Computed values

With DFT (r2SCAN), we obtain for Zn3CoS4 (zinc cobalt sulfide) (space group I-42m) a shear modulus of 35 GPa and a Young modulus of 92 GPa.
With DFT (r2SCAN), we obtain for ThB4 (space group P4/mbm) a shear modulus of 187 GPa and a Young modulus of 430 GPa. Measurements on ThB4 (P4/mbm) find a Young's modulus of 148 GPa (ThB4 type).
Calculations on B2BeC4N2 (space group P-3m1) with r²SCAN+rVV10 yield a shear modulus of 327 GPa and a Young modulus of 754 GPa.
With DFT (r2SCAN), we obtain for Sc2Ge2O7 (space group Fd-3m) a shear modulus of 137 GPa and a Young modulus of 344 GPa.
With DFT (r2SCAN), we obtain for the Na-Pd-Hg compound NaPd3Hg5 (space group P6/mmm) a shear modulus of 15 GPa and a Young modulus of 41 GPa.
Calculations on F3Li3MgNiO2 (space group P4/nmm) with DFT (r2SCAN) yield a shear modulus of 80 GPa and a Young modulus of 194 GPa.
With r²SCAN+rVV10, we obtain for ordered Ga0.2Al0.8Sb (space group R3m) a shear modulus of 33 GPa and a Young modulus of 82 GPa.
With DFT (r2SCAN), we obtain for V3N2 (vanadium nitride) (space group R-3c) a shear modulus of 137 GPa and a Young modulus of 357 GPa.
With DFT (r2SCAN), we obtain for PbSc2O2 (lead scandium oxide) (space group I4/mmm) a shear modulus of 31 GPa and a Young modulus of 82 GPa.
With r²SCAN+rVV10, we obtain for HfOSe (space group P213) a shear modulus of 62 GPa and a Young modulus of 164 GPa.
Calculations on Na4Pd2O (space group I4/mmm) with DFT (r2SCAN) yield a shear modulus of 24 GPa and a Young modulus of 64 GPa.
Calculations on Sc3CoGa11 (space group P4/mmm) with DFT (r2SCAN) yield a shear modulus of 51 GPa and a Young modulus of 128 GPa.
Calculations on CsCdSbTe3 (space group Cmcm) with DFT (r2SCAN) yield a shear modulus of 13 GPa and a Young modulus of 31 GPa.
With r²SCAN+rVV10, we obtain for Ag3Cd3Ga11Te20 (space group R3) a shear modulus of 17 GPa and a Young modulus of 44 GPa.
With DFT (r2SCAN), we obtain for V4Mo2Si5 (vanadium molybdenum silicide) (space group Ibam) a shear modulus of 131 GPa and a Young modulus of 328 GPa.
With DFT (r2SCAN), we obtain for Tb3Al (space group P63/mmc) a shear modulus of 32 GPa and a Young modulus of 79 GPa.
With DFT (r2SCAN), we obtain for V3NiB5 (vanadium nickel boride) (space group Cmcm) a shear modulus of 219 GPa and a Young modulus of 524 GPa.
Calculations on BaLaO13Si3Y3 (space group P-3) with DFT (r2SCAN) yield a shear modulus of 63 GPa and a Young modulus of 164 GPa.
Calculations on Sb2Te3 (space group P-3m1) with r²SCAN+rVV10 yield a shear modulus of 16 GPa and a Young modulus of 41 GPa. Measurements on Sb2Te3 (R-3m) find a shear modulus of 18 GPa (polycrystal, 300 K, resonant ultrasound) and a Young's modulus of 45 GPa (polycrystal, 300 K, resonant ultrasound).
Calculations on BeAl2SiO6 (space group P42/nmc) with DFT (r2SCAN) yield a shear modulus of 150 GPa and a Young modulus of 367 GPa.
Calculations on Bi2FeGaO6 (space group Pc) with r²SCAN+U yield a shear modulus of 40.6 GPa and a Young modulus of 108 GPa.
With DFT-PBEsol, we obtain for the Sc-Cu-Ga compound ScCuGa4 (space group I4/mmm) a shear modulus of 49 GPa and a Young modulus of 124 GPa.
Calculations on Ti4TaN5 (titanium tantalum nitride) (space group P63/mmc) with DFT (r2SCAN) yield a shear modulus of 206 GPa and a Young modulus of 505 GPa.
Calculations on In3SnO6 (indium tin oxide) (space group R3) with r²SCAN+rVV10 yield a shear modulus of 58 GPa and a Young modulus of 155 GPa.
Calculations on GdMnNiCu3 (space group Amm2) with DFT (r2SCAN) yield a shear modulus of 55 GPa and a Young modulus of 142 GPa.
Calculations on NaScB4 (sodium scandium boride) (space group P6/mmm) with DFT (r2SCAN) yield a shear modulus of 88 GPa and a Young modulus of 212 GPa.
With DFT-PBEsol, we obtain for K2LiVO4 (potassium lithium vanadium oxide) (space group P21/c) a shear modulus of 12 GPa and a Young modulus of 32 GPa.
Calculations on Mg5Zr2Sb4 (magnesium zirconium antimonide) (space group P-4m2) with DFT-PBEsol yield a shear modulus of 31 GPa and a Young modulus of 78 GPa.
Calculations on BiClSe (space group Pnma) with r²SCAN+rVV10 yield a shear modulus of 11 GPa and a Young modulus of 29 GPa.
Calculations on O'3-NaNiO2 with DFT (r2SCAN) yield a shear modulus of 81 GPa and a Young modulus of 202 GPa.
With r²SCAN+U, we obtain for ZnNiO3 (zinc nickel oxide) (space group R-3) a shear modulus of 69 GPa and a Young modulus of 186 GPa.
Calculations on Li2NiGeO4 (space group P2/c) with DFT (r2SCAN) yield a shear modulus of 88 GPa and a Young modulus of 217 GPa.